formula  symmetry  case  theory  remark  result  experiment
β-Li3PO4  Pmn21  -3% uniaxial strain along [100], other dimensions held  PBEsol  -  mean nearest-neighbor separation 1.684 Å; shortest bond length from P to its first coordination sphere 1.548 Å; distance from P to its farthest first-shell neighbor 1.553 Å  -
InAlPBi  P3m1, No. 156  -  PBEsol+D3  -  wavenumber of the lowest-lying optical phonon at the Brillouin zone centre (negative if imaginary) 32.85 cm-1  -
HgGa4As4Se  R3m, No. 160  -  r2SCAN  -  ΔE_f -0.41 eV per atom  -
Hf2V3Os  R-3m, No. 166  -  PBEsol  -  R(589 nm) 63.20 %; index of refraction at 193 nm 1.219  -
NaSnH  P2_1/m, No. 11  -  AM05  doubtful: it includes the strain energy of another functional's geometry  ΔE_f -0.09 eV per atom  -
WPtGe  Pnma, No. 62  -  r2SCAN  -  DOS within ~0.4 eV of E_F 0.570 states/eV per atom; G_H 70.63 GPa; Hill-averaged Young's modulus 193.2 GPa; ν (Hill average) 0.368; longitudinal sound velocity v_l (polycrystalline) 4.529 km s⁻¹; shear sound speed (polycrystalline) 2.073 km s⁻¹  -
V2MoGe2  P4/mbm  +2% biaxial strain in the (110) plane, other dimensions held  rVV10  -  calculated VBM–CBM gap 0.00 eV  -
Mo4AlSn  I422  -  MACE-MPA-0 (machine-learned potential)  -  wavenumber of the lowest-lying optical phonon at the Brillouin zone centre (negative if imaginary) 35.66 cm-1  -
Mo3P2  P4/mbm, No. 127  -  PBEsol  -  ΔE_f -0.36 eV per atom  -
BaHfSb2O8  C2/m, No. 12  -  MACE-MPA-0 (machine-learned potential)  -  wavenumber of the lowest-lying optical phonon at the Brillouin zone centre (negative if imaginary) -40.67 cm-1  -
Au5Cu  P-62m  -  PBEsol  -  DOS within ~0.2 eV of E_F 0.311 states/eV per atom  -
perfluoronaphthalene (C10F8)  -  +2.4% uniaxial strain along [010]  HISS  -  calculated E_g^dir 4.310 eV  -
Nb2MoNi  P4/mmm  -  PET-OMat-S (machine-learned potential)  -  elastic stiffness coefficient c44 42.91 GPa; ν (Hill average) 0.369; longitudinal sound velocity v_l (polycrystalline) 5.417 km s⁻¹; shear sound speed (polycrystalline) 2.467 km s⁻¹; Debye temperature from elastic constants 329.7 K  -
sulphur  P2_1/c, No. 14  -1.2% uniaxial strain along [001]  rev-vdW-DF2  -  calculated E_g^dir 2.022 eV  -
Hf2SnS4Se2  P3m1, No. 156  at 2 GPa  HSE06+D3  -  effective mass of electrons 0.47 m0  -
beta-tungsten diphosphide  -  +6.75% shear strain between [001] and [100]  HSE06  -  calculated VBM–CBM gap 0.00 eV  unstrained WP2 (Cmc21): band gap 0 eV (a metal, no gap)
indium monotelluride  Fm-3m, No. 225  -  HSE06  -  DOS within ~0.2 eV of E_F 0.438 states/eV per atom; average Fermi velocity 10.48 10⁵ m/s  -
CsNa2Sb  Fm-3m  -  HSE06  -  calculated E_g^dir 1.333 eV; harmonic mean of the directional hole effective masses 0.252 m0  -
BaSrS2O8  P-3m1  -  PBEsol  -  effective mass of electrons 0.66 m0  -
Cu4MgCd3Bi4  P-43m  -  LDA  -  DOS within ~0.4 eV of E_F 0.298 states/eV per atom  -
Fe7Ge  I4/mmm  -  TPSS  -  DOS within ~0.2 eV of E_F 0.808 states/eV per atom; spin polarisation near the Fermi level -38.15 %; maximum local spin moment 2.452 Bohr magnetons  -
B2SbAs  P-4m2, No. 115  -  MACE-MPA-0 (machine-learned potential)  -  B_0 144 GPa  -
C3Te2  Cmce, No. 64  -  HSE06+D3(BJ)  -  calculated VBM–CBM gap 0.87 eV  -
YSc2AlN4  C2/m, No. 12  -  PET-OMat-S (machine-learned potential)  -  mean atomic volume 11.7 Å³/atom  -
MgCd4Zn3S8  P3m1, No. 156  +1.6% uniaxial strain along [0001], other dimensions held  r2SCAN  -  effective mass of electrons 0.19 m0  -
Ta3O8  Pmma, No. 51  -1.5% uniaxial strain along [010]  PBEsol  -  mean atomic volume 13.3 Å³/atom  unstrained Ta3O8 (Pmma): volume 13.02 Å³/atom (diffraction)
V2TiMoS8  Pmm2, No. 25  -  v2-sregTM  -  calculated VBM–CBM gap 0.00 eV  -
KCuH3  I4/mmm, No. 139  on the lattice of KAuH3  vdW-DF2  -  G_H 7.81 GPa; Hill-averaged Young's modulus 18.17 GPa; elastic stiffness coefficient c11 17.11 GPa; elastic stiffness coefficient c12 4.32 GPa; elastic stiffness coefficient c13 3.01 GPa  -
C14H8S6  P2_1/c, No. 14  at 4 GPa  rVV10  without LO-TO splitting  ω_max(Γ) 3239 cm-1  -
Ti8V3CrIr4  Pm-3m, No. 221  -  r2SCAN  -  mean atomic volume 14.9 Å³/atom  -
SrCaRu2O6  P4/mmm, No. 123  -  WC  doubtful: it includes the strain energy of another functional's geometry  ΔE_f -1.81 eV per atom  -
ordered Al2S0.5Se2.5  C2/m, No. 12  -  r2SCAN  -  calculated VBM–CBM gap 0.59 eV  -